First-principles data

According to PBEsol, KAlTi2O6 (potassium aluminum titanium oxide) (C2/c) has a directionally averaged hole effective mass (harmonic mean) of 2.248 m0, a modulus of rigidity (Hill average) of 30.17 GPa, a Young's modulus (Voigt–Reuss–Hill average) of 79.84 GPa, a polycrystalline Poisson's ratio ν (Hill average) of 0.323 and an aggregate compressional wave velocity VP of 6.310 km s⁻¹.
According to PBEsol0, Ba2In2O5 (P4/mmm) has a theoretical widest band gap in the vicinity of the Fermi level of 2.029 eV and a theoretical gap between the highest occupied and lowest unoccupied levels of 2.029 eV. Experimentally, Ba2In2O5 (Ima2) has an optical gap of 2.94 eV (at an unstated temperature, by diffuse reflectance spectroscopy, on a polycrystal).
According to PBEsol, NiPd5Si3 (nickel palladium silicide) (Amm2) (remark: doubtful: the cell and its end members may not have kept one structure) has an E_mix (ref. Pd2Si and Ni2Si, both P-62m) of 49.91 meV per atom.
At the SevenNet-l3i5 (machine-learned potential) level, the (110) facet of Ti-Co-Cu compound Ti2CoCu (P4mm) (thickness t = 6.4 Å) shows an E_surf of 1.7 J/m^2.